Simulation summary

B1 CaO, uniaxial [110] strain of +3% / PET-OMat-S+D3(BJ) (machine-learned potential) / lowest Γ-point phonon frequency excluding acoustic modes (imaginary reported as negative): 248.5 cm-1
ScAl3N4 (Amm2), -1% biaxial strain in the (010) plane / DFT (PBEsol) / lowest Γ-point phonon frequency excluding acoustic modes (imaginary reported as negative): 166.8 cm-1 / κ_l,avg (300 K): 83.34 W/m-K / isotopically pure lattice thermal conductivity κ_pure at 300 K, averaged over x, y and z: 83.41 W/m-K
Se2Si (I-42d) / r2SCAN meta-GGA / E_form: -0.51 eV atom⁻¹; vs observed: Se2Si (Ibam): formation enthalpy -180 kJ/mol (298 K, thermochemical tables)
GaIn2AlN4 (I-4) / HSE06 hybrid DFT / computed minimum direct band gap: 2.079 eV